Computed values

Cu2MgO4Zr in P-6m2 by PET-OMat-S (machine-learned potential) -> elastic stiffness c44 16.63 GPa
CNNbV in P3m1 by PET-OMAD-S (machine-learned potential) -> elastic stiffness c44 159.2 GPa
NiPtScSi2 in I4mm by MACE-MPA-0 (machine-learned potential) -> elastic stiffness c44 45.55 GPa
face-centered cubic Pt by GGA-PBEsol -> elastic stiffness c44 80.26 GPa, ν_VRH 0.392, polycrystalline P-wave velocity 4.201 km s⁻¹, transverse wave speed cT in a polycrystalline solid 1.771 km s⁻¹, Debye temperature from elastic constants 241.7 K; vs lab value: C44 = 77 GPa (fcc), Poisson's ratio = 0.39 (298 K), longitudinal speed of sound = 4.08 km/s (ultrasonic), transverse speed of sound = 1.67 km/s (298 K), Debye temperature = 230 K (moderate-temperature value)